monoclinic Ni$_{4}$CaSrF$_{12}$ [#12] by HSE → lattice constant a 11.43 Å, unit cell dimension b 9.104 Å, lattice constant c 5.251 Å, density 4.038 g/cm³, mean nearest-neighbor separation 2.043 Å, lattice angle β of the conventional cell 117.3 degrees
trigonal Mo$_{2}$NbSiC$_{4}$ [#156], P3m1 order with 40% unlike pairs by r²SCAN → lattice constant a 3.218 Å, lattice constant c 11.19 Å, density 5.971 g/cm³, mean nearest-neighbor separation 1.964 Å
hexagonal RhAuSe$_{2}$ [#194] by HSE → lattice constant a 3.723 Å, lattice constant c 14.59 Å, density 8.682 g/cm³, mean nearest-neighbor separation 2.435 Å, minimum first-shell coordination distance d$_{min}$ of Au 2.421 Å, distance from Au to its farthest first-shell neighbor 2.421 Å
alpha-O, +2% uniaxial strain along [010] by HSE06+D3 (remark: doubtful: two programs disagree under rVV10) → lattice constant a 6.003 Å, unit cell dimension b 3.502 Å, lattice constant c 4.321 Å, mean nearest-neighbor separation 1.209 Å
cinnabar-type CdTe by GGA-PBEsol → lattice constant a 4.528 Å, lattice constant c 10.26 Å, density 6.561 g/cm³, mean nearest-neighbor separation 2.836 Å; vs measured: CdTe (cubic, F-43m): density = 5.86 g/cm³
rhombohedral Ga$_{5}$Ni$_{2}$RhRu$_{2}$ [#166], -1% uniaxial strain along [0001] by r²SCAN → lattice constant a 4.190 Å, lattice constant c 25.46 Å, density 9.923 g/cm³, mean nearest-neighbor separation 2.498 Å, minimum first-shell coordination distance d$_{min}$ of Ga 2.466 Å, distance from Ga to its farthest first-shell neighbor 2.985 Å
Mg6Te5Se [C2/m], -3.6% uniaxial strain along [010] by HSE → lattice constant a 7.225 Å, unit cell dimension b 11.97 Å, lattice constant c 7.218 Å, density 4.865 g/cm³, mean nearest-neighbor separation 2.828 Å, minimum first-shell coordination distance d$_{min}$ of Mg 2.768 Å
orthorhombic ordered TiSi$_{0.5}$Ge$_{0.5}$ [#26] by GGA-PBEsol → lattice constant a 3.676 Å, unit cell dimension b 5.024 Å, lattice constant c 6.535 Å, density 5.405 g/cm³, mean nearest-neighbor separation 2.512 Å
monoclinic AgNCO [#11], at 4.5 GPa by r2SCAN+D3(BJ) → lattice constant a 3.113 Å, unit cell dimension b 5.868 Å, lattice constant c 5.487 Å, density 4.988 g/cm³, mean nearest-neighbor separation 1.426 Å, minimum first-shell coordination distance d$_{min}$ of C 1.194 Å; vs measured: AgNCO (P21/m): a = 5.474, b = 6.378, c = 3.417 Å (neutron powder diffraction, on the paper's own axes); AgNCO (cyanate, P21/m) at ambient pressure: density = 4.09 g/cm³
rhombohedral Al$_{3}$Ga$_{5}$N$_{4}$P$_{4}$ [#160] by r²SCAN → lattice constant a 3.508 Å, lattice constant c 69.58 Å, density 4.095 g/cm³, mean nearest-neighbor separation 2.081 Å
triclinic C$_{6}$H$_{12}$O$_{6}$Re$_{2}$S$_{2}$ [#2] by r2SCAN+rVV10 → lattice constant a 5.956 Å, lattice constant c 7.737 Å, density 3.354 g/cm³, mean nearest-neighbor separation 1.298 Å, minimum first-shell coordination distance d$_{min}$ of C 1.086 Å, distance from C to its farthest first-shell neighbor 1.098 Å; vs measured: a = 6.044, b = 7.345, c = 7.84 Å (single crystal, 173 K, single-crystal X-ray diffraction, on the paper's own axes)
triclinic PbSnCs$_{2}$Se$_{6}$ [#1] by r²SCAN → lattice constant a 7.280 Å, unit cell dimension b 7.529 Å, lattice constant c 8.185 Å, density 4.812 g/cm³, mean nearest-neighbor separation 2.775 Å, minimum first-shell coordination distance d$_{min}$ of Se 2.386 Å
trigonal Ni$_{2}$RhIr$_{7}$ [#156], +3% uniaxial strain along [0001] by r²SCAN → lattice constant a 2.688 Å, lattice constant c 21.96 Å, density 18.92 g/cm³, mean nearest-neighbor separation 2.643 Å, minimum first-shell coordination distance d$_{min}$ of Ni 2.592 Å, distance from Ni to its farthest first-shell neighbor 2.688 Å
orthorhombic NiCo$_{3}$Ir [#44], +1% biaxial strain in the (010) plane by GGA-PBEsol → lattice constant a 2.579 Å, unit cell dimension b 3.465 Å, lattice constant c 12.60 Å, density 12.62 g/cm³, mean nearest-neighbor separation 2.438 Å, minimum first-shell coordination distance d$_{min}$ of Ni 2.394 Å
Cu2SnSiF12 [P-1] by r²SCAN → lattice constant a 4.879 Å, unit cell dimension b 5.319 Å, lattice constant c 7.369 Å, density 4.389 g/cm³, mean nearest-neighbor separation 1.833 Å
LaLiCdAs2 [P3m1] by HSE → lattice constant a 4.405 Å, lattice constant c 7.133 Å, density 5.655 g/cm³, mean nearest-neighbor separation 2.760 Å, minimum first-shell coordination distance d$_{min}$ of Li 2.692 Å, distance from Li to its farthest first-shell neighbor 3.106 Å